Simulation summary

At the r2SCAN meta-GGA level, Ge3 O9 Rb1 V1 (space group P-6c2, no. 188) shows a magnetization M of 0.00 μB per atom. At the DFT (PBE) level, Co1 Fe1 Ni1 (space group I4mm, no. 107) shows a magnetization M of 1.68 μB per atom. As measured, Fe0.333Co0.333Ni0.333 (alloy, Fm-3m) has a saturation moment per atom of 1.702 μB (5 K, SQUID magnetometry). According to DFT (PBE), Mn1 Na1 P1 (space group P4/nmm, no. 129) has a magnetization M of 0.43 μB per atom. At the r2SCAN meta-GGA level, Cr5 La3 O14 Si1 (space group P3, no. 143) shows a magnetization M of 0.65 μB per atom. According to DFT (PBEsol), manganese telluride (space group P6_3/mmc, no. 194) (applied [11-20]–[0001] shear of +6.75%) has a magnetization M of 0.00 μB per atom. According to DFT (PBEsol), FePt3 (space group P4/mmm) (+0.8% uniaxial strain along [001]) has a magnetization M of 0.00 μB per atom. Measurements on unstrained Fe0.25Pt0.75 (alloy, Fm-3m) find a saturation moment per atom of 0.94 μB (4.2 K, magnetization). At the DFT-LDA level, fcc nickel shows a magnetization M of 0.62 μB per atom. In experiments on it, the saturation moment per atom is 0.604 μB (fcc). At the PBE+U level, Li2 Ni2 O6 Te1 (space group C2/m, no. 12) shows a magnetization M of 0.00 μB per atom. According to r2SCAN meta-GGA, Ca1 Nb2 O11 V2 (space group R-3m, no. 166) has a magnetization M of 0.00 μB per atom. According to PW91, Co1 Mo2 Ni2 (space group I4mm, no. 107) has a magnetization M of 0.34 μB per atom. At the DFT (PBE) level, CrHfN2 (space group P4/mmm) shows a magnetization M of 0.72 μB per atom. According to DFT (PBEsol), Ti2Pb3C3Sn2 (space group P3m1) has a magnetization M of 0.24 μB per atom. At the r2SCAN meta-GGA level, Mn1 O6 Sr2 Tl2 (space group I4/mmm, no. 139) shows a magnetization M of 0.00 μB per atom. According to rSCAN, Co1 Rh1 (space group Pm-3m, no. 221) has a magnetization M of 1.64 μB per atom. According to DFT-LDA, SRO (space group Imma, no. 74) (5 GPa) has a magnetization M of 0.26 μB per atom. In experiments on SrRuO3 (Pnma) at ambient pressure, the saturation moment per atom is 0.32 μB. At the r2SCAN meta-GGA level, Pb2TiRuO6 (space group Fm-3m) shows a magnetization M of 0.20 μB per atom.